| compound | space group | case | experiment | method | remark | result |
|---|---|---|---|---|---|---|
| wurtz-stannite AgCd<sub>2</sub>GaS<sub>4</sub> | - | using the r²SCAN-relaxed structure | optical gap = 2.15 eV (orthorhombic, 300 K) | mBJ | - | calculated least direct gap 2.47 eV |
| hexagonal Hg<sub>3</sub>AsS<sub>4</sub>Cl | No. 186 | - | optical gap = 2.41 eV (taken as an indirect gap, at room temperature, from a Tauc plot of absorption, on a single crystal) | vdW-DF3-opt2 | - | calculated band gap 1.28 eV |
| hexagonal Bi<sub>2</sub>Ge<sub>3</sub>O<sub>9</sub> | No. 176 | - | - | vdW-DF2 | - | isotropic shear modulus 28.2 GPa; isotropic Young's modulus 70.0 GPa; isotropic Poisson's ratio 0.241; elastic constant C11 91.2 GPa; elastic constant C12 20.2 GPa; elastic constant C13 29.3 GPa |
| orthorhombic CuGeO3 | Pmma | - | band gap = 3.5 eV (orthorhombic chain germanate, optical absorption) | PBE0 | - | calculated band gap 4.92 eV |
| Ti2GaN | P63/mmc | - | - | AM05 | - | energy of formation -1.30 eV per atom |
| alpha-B<sub>6</sub>O | - | - | a = 5.386, c = 12.319 Å (diffraction) | rev-vdW-DF2 | - | lattice constant a 5.383 Å; lattice constant c 12.279 Å |
| Zr2Co | I4/mcm | - | volume = 18.62 Å³/atom (diffraction) | PBE0 | - | volume 19.4 Å³ per atom |
| orthorhombic perovskite SrHfO<sub>3</sub> | No. 62 | - | formation enthalpy = -1784 kJ/mol (298 K, Kubaschewski's thermochemical tables) | HSE | - | energy of formation -3.46 eV per atom |
| orthorhombic YF3 | Pnma | - | a = 6.354, b = 6.854, c = 4.395 Å (diffraction, on the paper's own axes) | GGA-PBE | - | lattice constant a 6.187 Å; lattice constant b 6.926 Å; lattice constant c 4.833 Å |
| zircon-type LuVO<sub>4</sub> | No. 141 | - | - | RPBE | the highest of several in any direction | LO phonon at Γ 911 cm⁻¹ |
| helvite (Be<sub>3</sub>Mn<sub>4</sub>Si<sub>3</sub>O<sub>12</sub>S) | - | - | volume = 12.14 Å³/atom (diffraction) | r²SCAN | - | volume 12.2 Å³ per atom |
| wurtzite CdSe | - | - | zone-centre TO phonon = 5.13 THz, or 171 cm⁻¹ | r²SCAN | the highest polar mode's | TO phonon at Γ 165 cm⁻¹ |